With GGA-PBEsol, we obtain for VP2O7 [P2_1/c] ((001) biaxial strain, ε = -1.6%) an atomic volume of 12.7 Å^3/atom. In experiments on unstrained VP2O7 (P21), the volume is 12.38 Å³/atom (diffraction). With mBJ, we obtain for Cd4HgS5 [P3m1] a calculated minimum direct band gap of 1.580 eV. With PBE+U, we obtain for KCr3Si2O9 [Cmcm] a unit-cell edge length a of 5.813 Å, a cell length b of 10.00 Å and a unit cell dimension c of 13.23 Å. Calculations on GaPSe4 [I-4] ((001) biaxial strain, ε = -1.2%) with HSE06@PBE yield a calculated bandgap of 2.32 eV. With PBE0@PBE, we obtain for SnGe7S2Se6 [Pm] (+1.6% equibiaxial strain in (001), other strain components zero) a calculated minimum direct band gap of 1.890 eV. With GGA-PBE, we obtain for Co2Rh [I4/mcm] a magnetic moment of 1.34 μ_B/atom. Calculations on Fe3Pt2Ni7 [Pmmm] with GGA-PBE yield a ρ of 11.13 g cm⁻³, a nearest-neighbor distance averaged over all atoms of 2.539 Å, a unit-cell edge length a of 3.642 Å, a cell length b of 3.648 Å, a unit cell dimension c of 10.88 Å and an average distance from the Pt site to its 12 nearest neighbors of 2.596 Å. With GGA-PBEsol, we obtain for SnO2 (stannic oxide) [C2] ((001) biaxial strain, ε = +2%) a longest center-to-vertex distance in the O coordination polyhedron of 1.968 Å and a relative change in the (001) interplanar spacing of -2.172 %. Calculations on ordered Ge0.75Si0.25 [P3m1] (uniaxial [11-20] strain of +3.6%) with GGA-PBEsol yield an E_strained − E_unstrained of 11.09 meV/atom and a σ (uniaxial, tension positive) of 4.460 GPa. With PBE+D3(BJ), we obtain for CdSiN2 [P-6m2] (remark: doubtful) an atomic volume of 14.2 Å^3/atom. With GGA-PBE, we obtain for La2NP [R-3m] (-1.5% biaxial strain in the (0001) plane) a relative change in the (0001) interplanar spacing of 1.162 %. With GGA-PBE, we obtain for ordered ZnSe0.5Te0.5 [P-4m2] a ΔEf of -0.58 eV per atom. With GGA-PBE, we obtain for a sheet of InSe (-1.6% uniaxial strain in its plane, at right angles to a shortest lattice vector) an electron affinity of 4.52 eV. With MACE-MPA-0+D3(BJ) (machine-learned potential), we obtain for wurtzite ZnTe [P63mc] (+1% biaxial strain in the (0001) plane) an E_strained − E_unstrained of 1.831 meV/atom and a ⟨σ∥⟩ (tension positive) of 1.010 GPa. Calculations on Mg4GeSnO8 [P3m1] with rigid-ion Morse (force field) yield a wavenumber of the lowest-lying optical phonon at the Brillouin zone centre (negative if imaginary) of -98.91 cm⁻¹. With GGA-PBEsol, we obtain for Sc2GaN3 [P3m1] (using the In2GaN3 cell parameters) a nearest-neighbor distance averaged over all atoms of 2.057 Å and an average distance from the Sc site to its 4 nearest neighbors of 2.114 Å.